Simulation summary

## cristobalite-type BPO4 (I-4), +2.25% biaxial strain in the (001) plane
MACE-MPA-0+D3(BJ) (machine-learned potential) results
remark: without LO-TO splitting
highest zone-center phonon: 1089 cm-1

## cubic potassium bromide (Pm-3m, No. 221), lattice fixed to that of TlBr
optB88-vdW results
remark: without LO-TO splitting
highest zone-center phonon: 93 cm-1
experiment: KBr (Fm-3m): highest zone-centre phonon 115 cm⁻¹ (film, far-infrared transmission)

## Al2NP (P3m1)
vdW-DF results
remark: without LO-TO splitting
highest zone-center phonon: 616 cm-1

## GaAlN2 (P3m1)
PBEsol results
remark: without LO-TO splitting
highest zone-center phonon: 767 cm-1

## tetragonal ordered Sn0.5Ge0.5S (P4/mmm, No. 123)
LDA results
remark: without LO-TO splitting
highest zone-center phonon: 181 cm-1

## zinc-blende gallium mononitride (F-43m, No. 216)
LDA results
remark: without LO-TO splitting
highest zone-center phonon: 553 cm-1
experiment: highest zone-centre phonon 552 cm⁻¹

## CsCl-type ruthenium monosilicide (Pm-3m, No. 221), +1.2% shear deformation between [001] and [110]
r²SCAN results
remark: without LO-TO splitting
highest zone-center phonon: 248 cm-1

## cubic tungsten(VI) sulfide (Pm-3m, No. 221), biaxially strained by +1.5% in the (001) plane
SevenNet-0 (machine-learned potential) results
remark: without LO-TO splitting
highest zone-center phonon: 282 cm-1

## AuZn3 (Pm-3m)
PBEsol results
remark: without LO-TO splitting
highest zone-center phonon: 220 cm-1

## trigonal copper aluminium ditelluride (P3m1, No. 156), at 2 GPa
PBEsol results
remark: without LO-TO splitting
highest zone-center phonon: 365 cm-1

## rhombohedral GaBiSeTe2 (R3m, No. 160)
optB88-vdW results
remark: without LO-TO splitting
highest zone-center phonon: 181 cm-1

## rhombohedral ordered Ge0.75Si0.25 (R3m, No. 160), (11-20) plane strained biaxially by +2.4%, remaining dimensions unchanged
GFN1-xTB (tight binding) results
remark: without LO-TO splitting
highest zone-center phonon: 296 cm-1

## rutile tungsten(IV) oxide (P42/mnm, No. 136)
r²SCAN results
remark: without LO-TO splitting
highest zone-center phonon: 727 cm-1

## GaAlAsSb (R3m), +1.6% biaxial strain in the (0001) plane, other dimensions held
PBE results
remark: without LO-TO splitting
highest zone-center phonon: 303 cm-1

## hexagonal In3RbSe2 (P6/mmm, No. 191)
PET-OMAD-S (machine-learned potential) results
remark: without LO-TO splitting
highest zone-center phonon: 137 cm-1

## trigonal magnesium tin nitride (P3m1, No. 156), at 20 GPa
PET-OMAD-S (machine-learned potential) results
remark: without LO-TO splitting
highest zone-center phonon: 730 cm-1

## Mg2CdZnO4 (P4/mmm), -2% biaxial strain in the (110) plane
MACE-MPA-0 (machine-learned potential) results
remark: without LO-TO splitting
highest zone-center phonon: 587 cm-1

## hexagonal RuMo (P-6m2, No. 187), at 7.5 GPa
r²SCAN results
remark: without LO-TO splitting
highest zone-center phonon: 163 cm-1

## hexagonal Tl3ClBr2 (P-6m2, No. 187)
PBE results
remark: without LO-TO splitting
highest zone-center phonon: 132 cm-1

## MgZn3O4 (Cm), -1.2% biaxial strain in the (100) plane
PBEsol results
remark: without LO-TO splitting
highest zone-center phonon: 553 cm-1

## cubic PtHfSi (F-43m, No. 216), (110) plane strained biaxially by +2%, remaining dimensions unchanged
PBE results
remark: without LO-TO splitting
highest zone-center phonon: 242 cm-1

## SrAsFeSnO6 (R3)
PET-OMat-S (machine-learned potential) results
remark: without LO-TO splitting
highest zone-center phonon: 713 cm-1

## CaF2 (Fm-3m)
PBE results
remark: without LO-TO splitting
highest zone-center phonon: 306 cm-1
experiment: highest zone-centre phonon 323 cm⁻¹ (fluorite, single crystal, 300 K, Raman spectroscopy)

## cubic TlKNa2F6 (Fm-3m, No. 225)
PBEsol results
remark: without LO-TO splitting
highest zone-center phonon: 501 cm-1

## orthorhombic Al2GaN3 (Immm, No. 71), biaxially strained by -1% in the (001) plane
PBE results
remark: without LO-TO splitting
highest zone-center phonon: 639 cm-1

## SrMgO2 (R-3m)
LDA results
remark: without LO-TO splitting
highest zone-center phonon: 501 cm-1

## tetragonal TaAlCa2O6 (I4/m, No. 87)
MACE-MPA-0 (machine-learned potential) results
remark: without LO-TO splitting
highest zone-center phonon: 832 cm-1

## beta-trisilicon tetranitride, at 7.5 GPa
PBEsol results
remark: without LO-TO splitting
highest zone-center phonon: 1078 cm-1
experiment: Si3N4 (P63/m) at ambient pressure: highest zone-centre phonon 1047 cm⁻¹ (Raman)

## cubic AuCa2As (Fm-3m, No. 225), biaxially strained by -3% in the (110) plane
PBEsol results
remark: without LO-TO splitting
highest zone-center phonon: 215 cm-1

## tetragonal SnZn6Se7 (I4/mmm, No. 139)
PET-OMat-S (machine-learned potential) results
remark: without LO-TO splitting
highest zone-center phonon: 173 cm-1

## InBP2 (P-4m2)
r²SCAN results
remark: without LO-TO splitting
highest zone-center phonon: 645 cm-1

## rhombohedral ordered SnS0.5Se0.5 (R-3m, No. 166), at 0.5 GPa
PET-OMat-S (machine-learned potential) results
remark: without LO-TO splitting
highest zone-center phonon: 171 cm-1